Calculated properties

* Zn2PbSeTe2 (space group Cm): MACE-MPA-0 (machine-learned potential) E_form -0.4 eV/atom
* ZrHfPb2O6 (space group Pmm2), at the lattice parameters of Pb2HfTiO6: DFT-PBE ⟨dNN⟩ 2.117 angstrom, average distance from the Zr site to its 5 nearest neighbors 2.038 angstrom
* wolframite-type TaScO4, uniaxial [001] strain of +1.5%: DFT-PBE theoretical band gap Eg 3.9 eV
* Ge2SSe3, sheet: PBE+SOC D(E) averaged from about 0.2 eV below to about 0.2 eV above EF 0.225 states/eV per atom
* Ge2HfTiO6 (space group I4mm): WC (remark: doubtful: it includes the strain energy of another functional's geometry) E_form -2.3 eV/atom
* ReMoS4 (space group P-6m2): LAK (remark: doubtful: it includes the strain energy of another functional's geometry) E_form -0.6 eV/atom
* Al3Ga2YN6 (space group P3m1): DFT-PBE lowest optical phonon frequency at Γ (imaginary shown as negative) 39.78 cm⁻¹, direction-averaged optical dielectric constant 5.770, n∞ (orientational average) 2.402, extraordinary minus ordinary refractive index -0.063
* ZnHgSe2 (space group P3m1), +1.6% equibiaxial strain in (10-10), other strain components zero: DFT-r2SCAN (remark: doubtful: the gap is so narrow that the bands may be crossed or inverted) theoretical band gap Eg 0.1 eV
* Ca2K3Cl7 (space group I4/mmm): DFT-PBEsol ρ 2.020 g/cm^3, ⟨dNN⟩ 2.792 angstrom, length of lattice vector a 5.296 angstrom, c-axis lattice parameter 26.13 angstrom, average distance from the K site to its first coordination shell 3.607 angstrom
* HfAl2PbO6 (space group Imm2), -3% isotropic strain within the (010) plane: DFT-PBE average electron effective mass 1.14 m_0
* rock-salt TiN (space group Fm-3m), +1.5% biaxial strain in the (001) plane: optB88-vdW mean atomic volume 10 Å³/atom; vs observed: unstrained TiN (Fm-3m): volume 9.49 Å³/atom (diffraction)
* SnGaNi6 (space group P-6m2), +2.4% isotropic strain within the (0001) plane: DFT-PBE length of lattice vector a 5.339 angstrom, c-axis lattice parameter 4.094 angstrom, ρ 8.881 g/cm^3, ⟨dNN⟩ 2.544 angstrom, distance from nickel to the closest atom in its first coordination shell 2.521 angstrom, distance from Ni to its farthest first-shell neighbor 2.818 angstrom
* P (space group Cmce), at 0.5 GPa: PBE+D3(BJ) mean atomic volume 17 Å³/atom; vs observed: P (Cmce) at ambient pressure: volume 19.03 Å³/atom (293 K, diffraction)
* BiAuSr (space group P6_3/mmc): PET-OMAD-S (machine-learned potential) mean atomic volume 29 Å³/atom; vs observed: volume 28.80 Å³/atom (diffraction)
* AuPdMgLi (space group F-43m): DFT-PBE ρ 8.480 g/cm^3, ⟨dNN⟩ 2.771 angstrom, length of lattice vector a 6.400 angstrom, average distance from the Au site to its 8 nearest neighbors 2.771 angstrom
* Mo3WTe8 (space group Imm2): DFT (LDA) (remark: doubtful) average electron effective mass 0.48 m_0
* WTi (space group R3): DFT-PBE D(E) averaged from about 0.2 eV below to about 0.2 eV above EF 0.921 states/eV per atom
* face-centered cubic Mg: DFT-r2SCAN mean atomic volume 23 Å³/atom; vs observed: Mg (P63/mmc): volume 23.24 Å³/atom (diffraction)
* BiLuLi2S4 (space group C2/m): revPBE E_form -1.3 eV/atom
* Pd2Ni2SiGe3 (space group Pm), +1.5% biaxial strain in the (001) plane: DFT-PBEsol distance from Ge to its farthest first-shell neighbor 2.893 angstrom, ε⊥ (normal to the (001) plane) -1.741 %
* SnAl2BaO6 (space group P4/mmm), at p = 16 GPa: DFT-PBEsol relative change in volume ΔV/V0 -7.408 %
* diamond-cubic Ge (space group Fd-3m): GFN1-xTB (tight binding) GH 33.93 GPa, Young's modulus (Voigt–Reuss–Hill average) 87.53 GPa, single-crystal elastic constant C11 105.2 GPa, single-crystal elastic constant C12 51.60 GPa, single-crystal elastic constant C44 39.72 GPa, Poisson's ratio (Voigt–Reuss–Hill average) 0.290; vs observed: shear modulus 54.8 GPa, Young's modulus 132 GPa, C11 128.9 GPa (cubic, single crystal), C12 49.23 GPa, C44 68 GPa (diamond, 300 K), Poisson's ratio 0.28
* Cd2SSe (space group P3m1), -3.6% equibiaxial strain in (0001), other strain components zero: DFT-PBE (remark: without LO-TO splitting) highest Γ-point phonon frequency 277 cm⁻¹
* Zr11VO24 (space group Pmm2), +2% biaxial strain in the (001) plane: DFT-PBE length of lattice vector a 7.408 angstrom, unit cell dimension b 10.96 angstrom, c-axis lattice parameter 5.220 angstrom, ρ 5.636 g/cm^3, ⟨dNN⟩ 2.053 angstrom, distance from oxygen to the closest atom in its first coordination shell 1.841 angstrom
* VPt2S6, sheet: vdW-DF-cx work function φ 5.8 eV
* C, sheet, in-plane εxx = εyy = -3%: DFT-PBE energy difference ΔE with respect to the unstrained lattice 65.19 meV per atom, mean normal membrane stress (tension positive) -13.81 N/m
* HfFeLi2F8 (space group I-4): PBE+U length of lattice vector a 5.067 angstrom, c-axis lattice parameter 10.26 angstrom
* V2Hf3N5 (space group R-3m): DFT-PBE net magnetization 0.1 μB/atom
* NbMo (space group Cmmm), -1% biaxial strain in the (001) plane: MACE-MPA-0 (machine-learned potential) mean atomic volume 17 Å³/atom
* AlSrGeH (space group P3m1): DFT (LDA) mean atomic volume 18 Å³/atom
* GeC (space group Cm): r2SCAN+rVV10 (remark: doubtful: it includes the strain energy of another functional's geometry) E_form 0.7 eV/atom
* In3AlP4 (space group P-43m): DFT-PBEsol E_form -0.3 eV/atom